Computed values

When WSiC₂ (R3m, no. 160) is calculated with PBE, the lattice constant a is 3.109 Å and the lattice constant c is 16.88 Å.
When NaLiSbNbO₆ (R3, no. 146) is calculated with PBE, the lattice constant a is 5.372 Å, the lattice constant c is 13.79 Å, the density is 4.922 g/cm³, the mean distance to the nearest neighbour is 2.014 Å, the mean distance from Li to its 3 nearest neighbours is 2.143 Å and the mean distance from Na to its 3 nearest neighbours is 2.277 Å.
We ran PBE on substitutional Sb on the Zr site in Ba₂ZrPbO₆ (P4/mmm, no. 123) (on 1 of 4 sublattice sites) and found that its lattice constant a is 6.073 Å, its lattice constant c is 4.279 Å, its mean distance from the doped site to its 6 nearest neighbours is 2.040 Å and its change in volume per atom is 0.740 %.
Experiment gives SrFe2As2 (I4/mmm) a = 3.929, c = 12.317 Å. We ran PBEsol on SrFe₂As₂ (I4/mmm, no. 139) and found that its lattice constant a is 3.929 Å and its lattice constant c is 11.26 Å.
When substitutional Bi on the Sn site in delta-AuSn (on 1 of 16 sublattice sites) is calculated with PBEsol, the lattice constant a is 4.353 Å, the lattice constant c is 5.541 Å, the mean distance from the doped site to its 6 nearest neighbours is 2.944 Å and the change in volume per atom is 0.932 %.
When Li₄AgCuSb₂ (R3m, no. 160) is calculated with PBE, the lattice constant a is 4.596 Å, the lattice constant c is 22.52 Å, the density is 5.353 g/cm³, the mean distance to the nearest neighbour is 2.769 Å and the shortest distance between two atoms is 2.724 Å.
When Mn substituting for Ni in NiTi2 (Fm-3m) (1 in 8) is calculated with PBEsol, the lattice constant a is 5.767 Å, the mean distance from the doped site to its 8 nearest neighbours is 2.454 Å and the change in volume per atom is -0.051 %.
When CrMoN₂ (P6₃/mmc, no. 194) is calculated with PBE (remark: doubtful), the lattice constant a is 2.818 Å and the lattice constant c is 10.72 Å.
When substitutional Sb on the Se site (site 1 of 3) in Se₅S (C2, no. 5) (on 1 of 30 sublattice sites) is calculated with PBE+D3(BJ), the lattice constant a is 12.17 Å, the lattice constant b is 4.113 Å, the lattice constant c is 6.955 Å, the mean distance from the doped site to its 2 nearest neighbours is 2.608 Å and the change in volume per atom is -0.744 %.
When LaYAlGaO6 (R3) is calculated with PBE, the lattice constant a is 5.456 Å and the lattice constant c is 13.22 Å.
We ran PBEsol on PtPdTe2Se2 (P3m1) and found that its lattice constant a is 3.909 Å and its lattice constant c is 19.62 Å.
When substitutional Be on the Al site in chalcopyrite CuAlSe₂ (on 1 of 8 sublattice sites) is calculated with LDA, the lattice constant a is 5.466 Å, the lattice constant c is 10.91 Å, the mean distance from the doped site to its 4 nearest neighbours is 2.228 Å and the change in volume per atom is -1.802 %.
When Sc₃InAlN₅ (Imm2, no. 44) is calculated with PBE, the lattice constant a is 3.167 Å, the lattice constant b is 4.522 Å, the lattice constant c is 15.76 Å, the density is 5.102 g/cm³, the mean distance to the nearest neighbour is 2.182 Å and the shortest distance between two atoms is 2.133 Å.
We ran PBE on Au₂Cu (P3̄m1, no. 164) and found that its lattice constant a is 2.896 Å and its lattice constant c is 6.702 Å.
We ran PBEsol on substitutional Bi on the Sb site in Hf₆NiSb₂ (P6̄2m, no. 189) (x_Bi = 25%) and found that its lattice constant a is 7.647 Å, its lattice constant c is 3.584 Å, its mean distance from the doped site to its 9 nearest neighbours is 2.987 Å and its change in volume per atom is 0.956 %.
When WMo₃ (R3̄m, no. 166) is calculated with PBEsol, the lattice constant a is 8.871 Å and the lattice constant c is 2.720 Å.
When substitutional C on the N site (next to 3 Al and 1 Ga) in GaAlNP (Pm, no. 6) (on 1 of 8 sublattice sites) is calculated with PBEsol, the lattice constant a is 5.889 Å, the lattice constant b is 3.453 Å, the lattice constant c is 5.978 Å, the mean distance from the doped site to its 4 nearest neighbours is 2.010 Å and the change in volume per atom is -0.270 %.
When Al₄PAs₂Sb (P3m1, no. 156) is calculated with r2SCAN, the lattice constant a is 4.054 Å and the lattice constant c is 13.38 Å.
We ran PBE on substitutional Ge on the Sb site (site 1 of 2) in a sheet of Bi₂Sb₂S₃Te₃ (on 1 of 4 sublattice sites) and found that its lattice constant a is 4.173 Å, its lattice constant b is 7.233 Å, its height between the outermost atoms is 7.386 Å, its mean distance from the doped site to its 6 nearest neighbours is 2.966 Å and its change in area per atom is -0.849 %.
When RuCuAl₂ (P4/mmm, no. 123) is calculated with PBE, the lattice constant a is 3.073 Å, the lattice constant c is 5.725 Å, the density is 6.712 g/cm³, the mean distance to the nearest neighbour is 2.590 Å and the shortest distance between two atoms is 2.577 Å.
When substitutional Zr on the Y site in YSc₂AlN₄ (P2/m, no. 10) (on 1 of 4 sublattice sites) is calculated with PBE, the lattice constant a is 5.532 Å, the lattice constant b is 3.192 Å, the lattice constant c is 5.562 Å, the mean distance from the doped site to its 6 nearest neighbours is 2.232 Å and the change in volume per atom is -1.695 %.
When PtAs (P63/mmc) is calculated with PBEsol, the lattice constant a is 3.876 Å, the lattice constant c is 5.405 Å, the density is 12.75 g/cm³, the mean distance to the nearest neighbour is 2.614 Å and the shortest distance between two atoms is 2.614 Å.
We ran r2SCAN on substitutional Fe on the Cr site in a sheet of CrSiTe₃ (on 1 of 6 sublattice sites) and found that its lattice constant a is 6.812 Å, its height between the outermost atoms is 3.476 Å, its mean distance from the doped site to its 6 nearest neighbours is 2.699 Å and its change in area per atom is -0.577 %.
We ran rev-vdW-DF2 on C substituting for N (site 5 of 6) in AlBN2 (Cm) (1 in 18) and found that its lattice constant a is 11.02 Å, its lattice constant b is 2.728 Å, its lattice constant c is 7.680 Å, its mean distance from the doped site to its nearest neighbour is 1.482 Å and its change in volume per atom is 1.069 %.